DFT results

compound  symmetry  system  theory  remark  highest optical phonon frequency at Γ [cm⁻¹]  observed
rhombohedral TlYSe2  R-3m, No. 166  -  DFT (PBEsol)  without LO-TO splitting  197  -
NbTi3N4  Cmmm  -  DFT (PBEsol)  without LO-TO splitting  613  -
AlB2-type MgB2  P6/mmm  -0.8% biaxial strain in the (11-20) plane  PET-OMat-S (machine-learned potential)  without LO-TO splitting  689  -
hcp Re  P63/mmc  -  DFT-LDA  without LO-TO splitting  119  -
rhombohedral HfTiN2  R3m, No. 160  -  PET-OMat-S (machine-learned potential)  without LO-TO splitting  522  -
hexagonal AuAg2Sn  P-6m2, No. 187  -  DFT (PBEsol)  without LO-TO splitting  160  -
hexagonal HfTaN2  P-6m2, No. 187  -  r2SCAN meta-GGA  without LO-TO splitting  655  -
cubic TiSiO4  F-43m, No. 216  -  rigid-ion Morse (force field)  without LO-TO splitting  1057  -
hexagonal Li3P  P63/mmc  -  PET-OMAD-S (machine-learned potential)  without LO-TO splitting  485  -
LaPS4  I-4  -  DFT (PBEsol)  without LO-TO splitting  544  -
PtCuAl3  P3m1  -  DFT (PBEsol)  without LO-TO splitting  375  -
cubic NiSbS  P213, No. 198  -  PET-OMAD-S (machine-learned potential)  without LO-TO splitting  292  -
NbC  P-6m2  -  DFT (PBEsol)  without LO-TO splitting  513  NbC (Fm-3m): zone-centre TO phonon 17 THz (zone-centre optical mode, TO and LO not distinguished)
tetragonal MoP  I41md, No. 109  on the lattice of TaP  PET-OMAD-S (machine-learned potential)  without LO-TO splitting  368  unstrained MoP (P-6m2): highest zone-centre phonon 409 cm⁻¹ (single crystal, Raman at room temperature)
tetragonal MgZn2S3  I-4m2, No. 119  -  DFT (PBEsol)  without LO-TO splitting  385  -
B2 CoGa  Pm-3m, No. 221  on the lattice of CoAl  DFT (PBEsol)  without LO-TO splitting  253  -